Computed values

When NaScOsH6 [F-43m] (at the lattice parameters of NaLaOsH6) is calculated with PBEsol+D3(BJ), the static dielectric constant κ is 60.
We ran r2SCAN on Mg2CdZn2S5 [I-4m2] (+1.5% biaxial strain in the (001) plane) and found that its static dielectric constant κ is 8.
When KNa2BiBr6 [R3] is calculated with PBEsol, the static dielectric constant κ is 8.
When Sr2CN2F2 [P-3m1] is calculated with PBEsol, the static dielectric constant κ is 7.
We ran r2SCAN+D3(BJ) on Rb4SeTe [R-3m] and found that its static dielectric constant κ is 6.
When Cd3Zn2S3Se2 [R3m] is calculated with r2SCAN, the static dielectric constant κ is 9.
When MgHgCdS3 [Imm2] is calculated with PBEsol (remark: doubtful), the static dielectric constant κ is 11.
When Ru3As7P5 [P1] (uniaxial ε_[010] = +3%, ε⊥ = 0) is calculated with r2SCAN (remark: doubtful), the static dielectric constant κ is 22.
We ran PBEsol on KNa4CuO2Se [P4/mmm] (+3% axial strain in the [001] direction) and found that its static dielectric constant κ is 9.
We ran PBEsol on Al3BP4 [Amm2] (remark: doubtful) and found that its static dielectric constant κ is 11.
We ran PBEsol on scheelite-type barium molybdate [I41/a] and found that its static dielectric constant κ is 10. Measurements on it find a static permittivity of 9.84 (microwave dielectric measurement).
When Li2SrBr4 [C2/m] is calculated with r2SCAN+D3(BJ)-ATM, the static dielectric constant κ is 6.